Simulation summary

We ran HSE06 on NaNdO2 (space group I41/amd) (remark: 4f levels left out) and found that its calculated minimum direct band gap is 4.97 eV and its calculated band gap with SOC is 4.87 eV.
In experiments on InTe (P63/mmc), the band gap is 1.8 eV (film, 2 layers, scanning tunnelling spectroscopy). We ran HSE06 on InTe (space group P63/mmc) and found that its calculated minimum direct band gap is 1.08 eV.
When Cu2HgGeSeS3 (space group Cm) is calculated with HSE06, the calculated minimum direct band gap is 0.94 eV.
Experimentally, AgInS2 (Pna21) has a band gap of 1.98 eV (300 K, polarized electroreflectance). Experimentally, AgInS2 (chalcopyrite, I-42d) has a density of 4.97 g/cm³. We ran HSE06 on AgInS2 (space group Pna21) and found that its calculated minimum direct band gap is 1.66 eV, its calculated band gap with SOC is 1.65 eV, its crystal density is 4.79 g cm⁻³ and its decomposition energy ΔE_d (compound minus competing phases) is -63 meV/atom.